Within PET-OMAD-S (machine-learned potential), YLu3Zr2P6 (space group Amm2, orthorhombic) (-1.5% biaxial strain in the (010) plane) is found to have a strain-induced change in total energy of 7.577 meV/atom and a mean biaxial stress (tension positive) of -4.290 GPa.
GaAl2N3 (space group Cmc21) was studied in DFT (PBEsol), where its E_form equals -1.22 eV per atom.
Within hybrid DFT (HSE06), TiZnAl (space group P-6m2, hexagonal) is found to have a lowest q = 0 optical phonon frequency ν_opt (minus sign if imaginary) of 103.3 cm^-1.
Within CAM-B3LYP, RbMgBi (space group P4/nmm, tetragonal) is found to have a calculated smallest direct gap of 3.273 eV.
Within DFT (r2SCAN), Hf6N2O (space group P-31m) (at 2.5 GPa) is found to have a N(E) within ~0.2 eV of EF of 0.628 states/eV per atom.
Nb2WRuC4 (space group P3m1, trigonal) was studied in PET-OMat-S (machine-learned potential), where its E_form equals 0.02 eV per atom.
NbAs2 (space group C2/m, monoclinic) (+1.5% biaxial strain in the (001) plane, other dimensions held) was studied in DFT (r2SCAN), where its calculated bandgap equals 0.00 eV. In experiments on unstrained NbAs2 (C2/m), the band gap is 0 eV (a metal, no gap).
Within DFT (PBEsol), ZrPdGe (space group P-62m, hexagonal) is found to have a N(E) within ~0.2 eV of EF of 0.419 states/eV per atom, a Voigt–Reuss–Hill shear modulus of 69.95 GPa, a Young's modulus (Voigt–Reuss–Hill average) of 183.8 GPa, a c11 of 240.3 GPa, a c12 of 114.2 GPa and a c13 of 137.2 GPa.